DFT results

Crystal  Symmetry  Case  Method  Remark  Result  lab value
tetragonal ZrGeO$_4$  I4$_1$/a, tetragonal  uniaxially strained by +1.5% along [001]  SevenNet-l3i5 (machine-learned potential)  -  strain energy 1.539 meV per atom; tension-positive uniaxial stress 2.994 GPa  -
rhombohedral PbSi$_4$C$_5$  R3m, rhombohedral  uniaxially strained by -1% along [0001]  GFN1-xTB (tight binding)  -  calculated bandgap energy 1.43 eV  -
Mn2Fe3  Fmmm  -  MEAM (force field)  -  bulk elastic modulus 159 GPa  Mn2Fe3 (alloy, Fm-3m): bulk modulus 123 GPa (293 K, ultrasonic pulse-echo overlap)
monoclinic Hf$_2$ZrTiO$_8$  Cm, monoclinic  pressurized to 2 GPa  r2SCAN  -  directional harmonic mean hole mass ⟨1/m$_h$*⟩⁻¹ 2.805 m_0  -
rhombohedral Ga$_4$AlP$_2$Sb$_3$  R3m, rhombohedral  -  PBE  -  heat of formation -0.20 eV atom⁻¹  -
tetragonal ordered Zr$_{0.2}$Ti$_{0.8}$N  I4/m, tetragonal  -  PBEsol  -  electronic DOS in a window of about ±0.2 eV centered on the Fermi energy 0.429 states/eV per atom  -
GeSi7  R3m  -  GFN1-xTB (tight binding)  -  cell volume per atom 22.2 Å^3/atom  -
rhombohedral InGaAsCl  R3m, rhombohedral  -  LDA  -  calculated bandgap energy 0.88 eV  -
tetragonal PdNi$_2$Si$_3$  P4mm, tetragonal  uniaxially strained by -1% along [100]  MACE-MPA-0 (machine-learned potential)  -  cell volume per atom 12.4 Å^3/atom  -
rhombohedral AuCrS2  R-3m, #166  -  MACE-MPA-0 (machine-learned potential)  not the ground state  C$_{11}$ 102.3 GPa; C$_{12}$ 72.35 GPa; C$_{13}$ 73.61 GPa; C$_{33}$ 98.82 GPa; C$_{44}$ -94.64 GPa  -
rhombohedral NaAg$_7$O$_4$  R$\bar{3}$m, rhombohedral  -  PBE  -  directional harmonic mean hole mass ⟨1/m$_h$*⟩⁻¹ 0.619 m_0  -
orthorhombic RuNbO$_4$  Cmmm, orthorhombic  same cell size and shape as VNbO$_4$  PBEsol  -  net magnetic moment μ 0.14 μB per atom  -
GaB3P4  P-43m  -  rSCAN  -  directional harmonic mean hole mass ⟨1/m$_h$*⟩⁻¹ 0.241 m_0  -
orthorhombic LaAu  Cmcm, orthorhombic  under biaxial strain of +1% in the (001) plane  r2SCAN  without LO-TO splitting  highest phonon wavenumber at q = 0 (without LO–TO splitting) 119 cm⁻¹  -
LiNbO3  R3m  -  PBE  without LO-TO splitting  highest phonon wavenumber at q = 0 (without LO–TO splitting) 694 cm⁻¹  LiNbO3 (R-3): highest zone-centre phonon 738 cm⁻¹ (powder, Raman scattering)
trigonal Sc$_3$InGa$_2$N$_6$  P3m1, trigonal  under biaxial strain of -3.6% in the (0001) plane  r2SCAN  -  strain along the (0001) plane normal 1.659 %  -
La2TiFeO6  P4/mmm  -  r2SCAN  -  electronic DOS in a window of about ±0.2 eV centered on the Fermi energy 0.264 states/eV per atom; spin polarization around the Fermi energy -55.01 %; largest atomic spin magnetic moment 3.660 μ_B  -
tetragonal Ca$_2$ZrTiO$_6$  P4/mmm, tetragonal  -  r2SCAN  -  cell volume per atom 12.8 Å^3/atom  -
trigonal AuTlAsCl  P3m1, trigonal  -  PBE+rVV10L  -  electronic DOS in a window of about ±0.2 eV centered on the Fermi energy 0.558 states/eV per atom; mean Fermi speed 3.119 10⁵ m/s  -
h-ScMnO$_3$  -  -  r2SCAN  -  net magnetic moment μ 0.00 μB per atom  -
tetragonal ordered Hf$_{0.75}$Zr$_{0.25}$O$_2$  P$\bar{4}$m2, tetragonal  -  PBEsol  -  cell volume per atom 10.9 Å^3/atom  -
CoNi3Si4  Pm  -  MACE-MPA-0 (machine-learned potential)  -  cell volume per atom 11.9 Å^3/atom  -
hexagonal Ba  P6$_3$/mmc, hexagonal  -  revTPSS  doubtful  mean Fermi speed 1.786 10⁵ m/s  -
GeZn2PSb  P4mm  at 1.5 GPa  PBE  -  electronic DOS in a window of about ±0.2 eV centered on the Fermi energy 0.331 states/eV per atom  -